Calculated properties

| Formula | Symmetry | System | lab value | Theory | Remark | Result |
|---|---|---|---|---|---|---|
| GeSi2N4 | Imma | - | - | hybrid DFT (HSE06) | - | calculated maximum bandgap in the neighbourhood of the Fermi energy 3.240 eV; calculated energy gap between occupied and unoccupied states 3.240 eV |
| (001) rock-salt CaTe surface | - | 12.6 Å slab | CaTe (Fm-3m): electron affinity = 3.53 eV (temperature dependence of conductivity and thermionic emission) | PBEsol+D3(BJ) | - | conduction band minimum below the vacuum level 3.11 eV |
| (11-20) wurtzite InP surface | - | 14.7 Å slab | InP (P63mc): band gap = 1.42 eV (nanostructure, 300 K, photoluminescence) | HSE06@PBE | - | calculated minimum direct energy gap 1.628 eV |
| zinc-blende CdSe | F-43m | (110) surface, 13.2 Å film | CdSe (phase not stated): ionisation energy = 6.62 eV (single crystal, (110) face, 1x1 surface) | PBE+D3(BJ) | - | E_vac − E_VBM 5.71 eV |
| (110) NbP surface | I4_1md | 5.9 Å slab | - | DFT (PBEsol) | - | WF 3.87 eV |
| β-InSe | - | - | InSe (gamma-rhombohedral, R3m): hole mass = 0.17 m_e (along c, quoted measured value from earlier work) | r²SCAN+D3(BJ) | - | directionally averaged hole effective mass (harmonic mean) 0.202 m_e |
| L10 CoPt | P4/mmm | - | net moment = 1.2 μB/atom | rVV10 | - | net magnetic moment μ 1.11 Bohr magnetons per atom |
| CeHgO3 | R32 | - | - | r²SCAN0 | - | calculated maximum bandgap in the neighbourhood of the Fermi energy 3.851 eV; calculated energy gap between occupied and unoccupied states 3.851 eV |
| (010) ordered In0.4Ga0.2Al0.4P surface | Cm | 7.9 Å slab | - | WC | doubtful: it includes the strain energy of another functional's geometry | surface formation energy 0.84 J/m^2 |
| ordered In0.5Al0.5As0.375Sb0.625 | Cm | In_Sb⁰ (site 3 of 5), periodic cell with 48 atoms | - | DFT (PBEsol) | - | mean radial shift ⟨Δr⟩ of the defect's first neighbours (negative if inward) 0.000 Å; maximum atomic displacement in the host lattice 0.057 Å |
| Ga3P2As | I-4m2 | (100) surface, 5.8 Å film | - | DFT (PBE) | - | E_vac − E_VBM 5.19 eV |
| ordered CdSe0.2Te0.8 | R3m | - | - | DFT (PBEsol) | - | lowest optical-branch frequency at the BZ center (negative for an imaginary mode) 21.18 cm⁻¹ |